Computed values

[DFT-r2SCAN] BiAsO4 in I41/amd: atomic volume = 14 Å3/atom [experiment: BiAsO4 (P21/c): volume = 13.35 Å³/atom (diffraction)]
[r²SCAN+U+rVV10] CsKV2Cl8 in R-3: atomic volume = 31 Å3/atom
[r²SCAN+rVV10] KZnPuCl6 in P-31c: atomic volume = 29 Å3/atom
[DFT-r2SCAN] Ba3In2WO9 in Immm: atomic volume = 14 Å3/atom
[r²SCAN+rVV10] K3PbCe3S8 in R-3m: atomic volume = 29 Å3/atom
[DFT-r2SCAN] CaLaPuO6 in P-31c: atomic volume = 16 Å3/atom
[DFT-r2SCAN] Zr8Cu3Zn in P4/mmm: atomic volume = 20 Å3/atom
[DFT-r2SCAN] PbTcO4Cl in Pmn21: atomic volume = 17 Å3/atom
[DFT-r2SCAN] TaIrAl in I4mm: atomic volume = 15 Å3/atom
[r²SCAN+rVV10] CrAt2 in C2/m: atomic volume = 36 Å3/atom
[DFT-r2SCAN] FeNiSi in P63/mmc: atomic volume = 11 Å3/atom
[DFT-r2SCAN] TiWMn in I4mm: atomic volume = 14 Å3/atom